Computed values

According to GGA-PBEsol, trigonal CuMgO₆Zn₄ (P3) has a V/N of 11.8 Å³ per atom.

At the GGA-PBEsol level, hexagonal CCoN₂ (P6₃/mmc) shows a V/N of 8.6 Å³ per atom.

At the WC level, orthorhombic CY (Cmcm) shows a V/N of 15.6 Å³ per atom.

As measured, unstrained MoPt2 (Immm) has a volume of 14.77 Å³/atom (diffraction). At the SevenNet-l3i5 (machine-learned potential) level, orthorhombic MoPt₂ (Immm) (-2% (010) biaxial strain) shows a V/N of 15.3 Å³ per atom.

As measured, unstrained C2H10N2O5 (P21212) has a volume of 8.12 Å³/atom (diffraction). According to SevenNet-0+D3(BJ) (machine-learned potential), C2H10N2O5 (P21212) (+0.8% biaxial strain in the (100) plane) has a V/N of 8.2 Å³ per atom.

At the r²SCAN level, Rh3Ni3Ru2Al8 (P4/mmm) (P4/mmm order with 67% unlike pairs) shows a V/N of 12.7 Å³ per atom.

According to GGA-PBEsol, rhombohedral PdPt₃Se₈ (R3̄) (+2.4% (0001) biaxial strain) has a V/N of 19.6 Å³ per atom.

According to EAM (force field), orthorhombic Co₂Ni₃Pt₂ (Cmmm) has a V/N of 11.8 Å³ per atom.

According to rev-vdW-DF2, monoclinic Cl₂HgO₂Pb₂ (C2/m) has a V/N of 22.0 Å³ per atom.

According to r2SCAN+rVV10, trigonal Mo₃NbSSe₇ (P3m1) (-0.8% (0001) biaxial strain) has a V/N of 20.4 Å³ per atom.

At the r²SCAN level, CoCuAl2 (I4/mmm) shows a V/N of 12.0 Å³ per atom.

At the HSE level, cubic F₆GeSr (Fm3̄m) shows a V/N of 18.7 Å³ per atom.